First-principles data

LDA gives Ge2Sb2S5 (P-3m1) a lowest Γ-point phonon frequency excluding acoustic modes (imaginary reported as negative) of -45.98 1/cm.
SevenNet-0 (machine-learned potential) predicts that SbNb2VO10 (Pm) has an atomic volume of 13.8 Å³/atom.
PET-OMat-S (machine-learned potential) gives GaY5N6 (P-6m2) (remark: without LO-TO splitting) a highest Γ-point phonon frequency of 691 1/cm.
AM05 gives antifluorite K2O (Fm-3m) (+1.6% uniaxial strain along [111]) a calculated band gap of 2.01 eV.
HSE06@PBE gives In3GaP4 (Amm2) (+1.5% biaxial strain in the (001) plane) a calculated band gap of 1.20 eV. Measurements on In0.75Ga0.25P (P63mc) find a band gap of 1.6 eV (nanostructure, 10 K, photoluminescence assigned to band-to-band emission).
PBE predicts that CaAl2Si2-type Cd2BaAs2 has a theoretical density of 6.038 g/cm^3, a mean nearest-neighbour (NN) spacing of 2.886 Å, a length of lattice vector a of 4.582 Å, a unit-cell edge length c of 7.744 Å and an average As-site bond length (4 nearest neighbors) of 2.794 Å. Experimentally, Cd2BaAs2 (P-3m1) has a = 4.513, c = 7.674 Å.
LDA predicts that a sheet of InCl3 has a calculated lowest direct bandgap of 3.595 eV.
r2SCAN predicts that Ni4CoSi10 (I4/m) has an atomic volume of 12.8 Å³/atom.
PBE predicts that SnGeSi (P3m1) (under uniaxial strain of +1.2% in the [0001] direction) has an atomic volume of 26.8 Å³/atom.
PBE predicts that Au3Co3Fe2 (Pmmm) has a magnetization M of 1.38 μB per atom.
PBE gives Fe8Co7Ni (P4/mmm) (-1% biaxial strain in the (001) plane) a length of lattice vector a of 2.818 Å, a unit-cell edge length c of 22.98 Å, a theoretical density of 8.354 g/cm^3, a mean nearest-neighbour (NN) spacing of 2.454 Å, a smallest first-neighbour distance of cobalt of 2.446 Å and a d_max from Co to its first coordination shell of 2.456 Å.
LDA gives a sheet of GaTe (+1% biaxial strain in its plane) a hole effective mass (harmonic mean over directions) of 1.674 mₑ.
GFN1-xTB (tight binding) gives SnGeSi4 (P3m1) (-1.5% uniaxial strain along [1-100]) (remark: without LO-TO splitting) a highest Γ-point phonon frequency of 437 1/cm.
r2SCAN predicts that WS3 (Pm-3m) (under biaxial strain of +4.5% in the (001) plane) (remark: doubtful) has an E_strain of 66.18 meV/atom.
rigid-ion Morse (force field) predicts that CoZn5O6 (Cm) (remark: not the ground state) has a polycrystalline shear modulus in the Voigt-Reuss-Hill approximation of 37.95 GPa, an E_Hill of 104.7 GPa, a ν (Hill average) of 0.380, a longitudinal sound velocity vl (polycrystalline) of 5.852 km/s, a polycrystalline transverse sound velocity of 2.579 km/s and a Debye temperature from elastic constants of 381.9 K.
r2SCAN predicts that Zr2CaSrO6 (Imm2) (constrained to the SrCaRu2O6 lattice) has a calculated band gap of 4.50 eV.
rev-vdW-DF2 predicts that SnGeBi2Te5 (R3m) (-0.5% biaxial strain in the (0001) plane) has a length of lattice vector a of 4.330 Å, a unit-cell edge length c of 54.68 Å, a theoretical density of 6.998 g/cm^3, a mean nearest-neighbour (NN) spacing of 3.025 Å, a smallest first-neighbour distance of germanium of 2.871 Å and a d_max from Ge to its first coordination shell of 3.244 Å.
EAM (force field) gives AgMo3 (P2/m) (under uniaxial strain of +1.5% in the [100] direction) an E_strain of 2.592 meV/atom and a σ_uniaxial (tensile > 0) of 3.398 GPa.
vdW-DF predicts that Zn6MoV (P4/mmm) (+2.4% biaxial (100) strain at constant perpendicular cell length) has a density of electronic states g(E) within roughly 0.2 eV on either side of the Fermi level of 0.385 states/eV per atom, an E_strain of 12.67 meV/atom and a mean biaxial stress (tension positive) of 5.601 GPa.
r2SCAN+D3(BJ) gives SnSTe (P63mc) a theoretical density of 5.856 g/cm^3, a mean nearest-neighbour (NN) spacing of 2.780 Å, a length of lattice vector a of 3.745 Å, a unit-cell edge length c of 13.00 Å and an average Sn-site bond length (6 nearest neighbors) of 2.842 Å.
PBE gives Cd4SSeTe2 (P3m1) a bulk elastic modulus of 41 GPa.
PBEsol predicts that PtPdS2 (Pmm2) (remark: doubtful: it includes the strain energy of another functional's geometry) has a formation energy per atom of -0.42 eV atom⁻¹.
PBE gives ScGaO3 (Cm) a calculated band gap of 2.74 eV.
PET-OMat-S (machine-learned potential) predicts that PdIrGe2 (P21) has a polycrystalline shear modulus in the Voigt-Reuss-Hill approximation of 36.79 GPa and an E_Hill of 102.0 GPa.